AM05 run on tetragonal SrCuO2, +2.4% uniaxial strain along [110] finished: calculated VBM–CBM gap = 0.0 eV [experiment: unstrained SrCuO2 (Cmcm): band gap = 1.42 eV (single crystal, 300 K, polarized absorption)]
HSE06 run on WPtS3Te in #156 finished: calculated VBM–CBM gap = 0.0 eV
HSE06 run on Na2SrOsO6 in #225 finished: calculated VBM–CBM gap = 1.9 eV
PBEsol run on LaLuCu2O2Se2 in P4mm, +1% biaxial strain in the (100) plane finished: calculated VBM–CBM gap = 1.0 eV
HSE06 run on TaNb3N4 in #8 finished: calculated VBM–CBM gap = 0.8 eV
LDA run on K2HgSiSe4 in #121 finished: calculated VBM–CBM gap = 1.8 eV
HSE06 run on BaAg2TiF8 in #10 finished: calculated VBM–CBM gap = 3.7 eV
DD-r2SCANH+SOC run on Bi2Sb4O8Se in #2 finished: calculated VBM–CBM gap = 2.9 eV
mBEEF run on HfAsBi in #129 finished: calculated VBM–CBM gap = 0.0 eV
M06-HF run on Mg2ZnO3 in Immm finished: calculated VBM–CBM gap = 10.7 eV
HSE06 run on CuSiAsS in #160 finished: calculated VBM–CBM gap = 1.0 eV
HSE06 run on NiPt2Cu in #47 finished: calculated VBM–CBM gap = 0.0 eV